rhombohedral MgCdSe2 [R3m] by DFT-PBEsol -> formation energy per atom -0.88 eV/atom
rhombohedral In2PAs [R3m] by DFT-PBEsol -> V/N 26.8 Å³/atom
Er2CuAl3 [R-3m], +0.8% uniaxial strain along [0001] by DFT (LDA) -> average transverse strain -0.217 %
rhombohedral CrFe3Si4 [R3] by PET-OMat-S (machine-learned potential) -> C44 116.0 GPa
L12 Ni3Pt by DFT-PBEsol -> magnetic moment per atom 0.62 μB per atom [experiment: saturation moment per atom 0.38 μB (Cu3Au type (L1_2), ordered, annealed, ordered; extrapolated to 0 K)]
monoclinic GaIn3O6 [Cm] by DFT-PBE -> lattice parameter a 11.63 angstrom, b-axis lattice constant 3.299 angstrom, c-axis lattice parameter 7.183 angstrom, density ρ 6.383 g/cc, average distance from each atom to its closest neighbor 2.033 angstrom, lattice angle β of the conventional cell 105.6 deg
triclinic nickel(II) niobate [P-1] by DFT-PBEsol -> formation energy per atom -2.20 eV/atom
hexagonal carborundum [P63/mmc] by DFT-r2SCAN -> V/N 8.3 Å³/atom [experiment: SiC (27-layer polytype, R3m): volume 10.34 Å³/atom (diffraction)]
rhombohedral Ba2CuO2Cl [R-3m], (0001) plane strained biaxially by -2% by PET-OMat-S (machine-learned potential) -> energy relative to the unstrained structure 5.200 meV atom⁻¹, mean in-plane stress (negative in compression) -1.621 GPa
rhombohedral CuScTe2 [R-3m] by DFT-PBE -> bulk modulus B0 58 GPa
trigonal Cd2HgZnTe4 [P3m1], P3m1-type order, 10% pairs of dissimilar atoms by LAK (remark: doubtful: it includes the strain energy of another functional's geometry) -> relative energy taking the P3m1 atomic ordering with 20% unlike-species pairs as zero -0.424 meV atom⁻¹
HgMgS2 [P3m1], +2% uniaxial strain along [0001] by SevenNet-l3i5 (machine-learned potential) -> energy relative to the unstrained structure 1.892 meV atom⁻¹, σ (uniaxial, tension positive) 1.227 GPa
chalcopyrite magnesium silicon diphosphide, (001) plane strained biaxially by +1.5% by DFT (LDA) -> calculated lowest direct bandgap 1.122 eV [experiment: unstrained MgSiP2 (chalcopyrite, I-42d): band gap 2.03 eV]
rhombohedral ScYO3 [R3c] by LAK -> calculated band gap 5.23 eV [experiment: ScYO3 (amorphous): band gap 6.0 eV (film)]
hexagonal InMnO3 [P63/mmc] by DFT (LDA) (remark: not the ground state) -> density of states within about 0.2 eV of the Fermi energy 0.183 states/eV per atom, near-EF spin polarization 22.75 %, largest atomic spin magnetic moment 3.752 Bohr magnetons [experiment: InMnO3 (hexagonal manganite, P63cm): ordered moment 3.25 μB (for Mn, 1.5 K, neutron powder diffraction)]
orthorhombic PbSi4CGe4 [Imm2], +3% (001) biaxial strain, out-of-plane dimension fixed by DFT-PBE -> energy relative to the unstrained structure 18.68 meV atom⁻¹, mean in-plane stress (negative in compression) 4.462 GPa
trigonal Y2InN3 [P-3m1], in the Sc2InN3 lattice by PET-OMat-S (machine-learned potential) -> bulk modulus B0 299 GPa
Ga2AlSb3 [P3m1] by GW (G0W0@PBE) -> calculated band gap 0.85 eV
trigonal Mg2PBr [P3m1], (0001) plane strained biaxially by -2.4% by DFT-PBE -> lattice parameter a 3.891 angstrom, c-axis lattice parameter 6.875 angstrom, density ρ 2.939 g/cc, average distance from each atom to its closest neighbor 2.558 angstrom, minimum first-shell coordination distance d_min of P 2.503 angstrom, longest P bond length in the first coordination shell 2.598 angstrom
ZnHgSSe [P3m1], at 1.5 GPa by DFT-r2SCAN -> V/N 23.8 Å³/atom
tetragonal La2TiGaO6 [P4/mmm], at p = 15 GPa by DFT-PBEsol -> magnetic moment per atom 0.06 μB per atom
MoTe2, sheet, +0.5% biaxial strain in its plane by DFT-PBE -> wavenumber of the lowest-lying optical phonon at the Brillouin zone centre (negative if imaginary) 113.9 cm⁻¹
boron nitride, atomically thin sheet, in-plane strain: -0.75%, biaxial by DFT-r2SCAN -> ionization potential (IP) 6.01 eV
Ta3NbSe8, atomically thin sheet by DFT-PBEsol -> work function 4.82 eV